First-principles data

crystal  space group  system  expt.  functional  remark  result
monoclinic lanthanum phosphate  -  -  a = 6.839, b = 7.075, c = 6.508 Å (monazite, P21/n setting, powder XRD, on the paper's own axes)  r2SCANh  -  length of lattice vector a 6.502 Å; b 7.085 Å; cell parameter along the c axis 8.285 Å; interaxial angle β 126.44 °
PdGd  Cmcm  -  volume 22.41 Å³/atom (diffraction)  r2SCAN0  -  average volume per atom 23.0 Å³ per atom
Ru3Ba4O10  Cmce  -  ordered moment 1 μB (for Ru, roughly, the largest, on the Ru at the trimers' ends)  HSE06  -  spin magnetic moment of Ru 1.23 Bohr magnetons
rhombohedral bismuth telluride  R-3m  -  bulk modulus 28.1 GPa (powder, equation-of-state fit below 3.2 GPa)  optB86b-vdW  -  B0 29 GPa
FeB-type LaSi  Pnma  -  volume 25.16 Å³/atom (diffraction)  MACE-MPA-0 (a learned potential that was trained on PBE), at its own relaxed structure and not DFT's  -  average volume per atom 25.2 Å³ per atom
VCu2RbS4  Ama2  -  band gap 1.45 eV (optical measurement)  HSE06  -  theoretical E_gap 2.19 eV
layered perovskite strontium pyroniobate  Cmc2_1  -  -  BLYP  -  electronic dielectric constant 4.51
spinel cadmium chromium selenide  -  -  -  revPBE  -  formation enthalpy -0.55 eV atom⁻¹
trigonal tellurium  -  -  volume 33.94 Å³/atom (diffraction)  optB86b-vdW  -  average volume per atom 33.3 Å³ per atom
cubic perovskite strontium germanate  -  -  -  HSEsol  -  effective isotropic shear modulus μ 144 GPa; effective isotropic Young modulus Y 352 GPa; effective isotropic Poisson ratio 0.220; C11 362 GPa; C12 133 GPa; C13 133 GPa
Be  P63/mmc  -  a = 2.286, c = 3.583 Å (hcp, 291 K)  r2SCAN+D3  -  length of lattice vector a 2.239 Å; cell parameter along the c axis 3.541 Å
beta-brass (CuZn)  Pm-3m  -  formation enthalpy -23 kJ/mol, or -0.12 eV/atom  vdW-DF3-opt2  -  formation enthalpy -0.09 eV atom⁻¹
rock-salt europium telluride  -  -  Debye temperature 189 K (single crystal, from elastic constants, from ultrasonic elastic constants at 77.6 K)  revPBE  -  P-wave velocity 3.02 km s⁻¹; shear wave velocity 1.84 km s⁻¹; Debye temperature (ΘD) 179 K
ZrSeS  P3m1  -  -  vdW-DF3-opt2  -  formation enthalpy -1.50 eV atom⁻¹
orthorhombic LaGaO3  Pnma  on the r2SCAN structure  band gap 4.4 eV  HISS  -  theoretical E_gap 6.47 eV
orthorhombic yttrium barium copper oxide  -  -  -  PBEsol  without LO-TO splitting  maximum zone-center phonon frequency (no LO-TO splitting) 578 cm⁻¹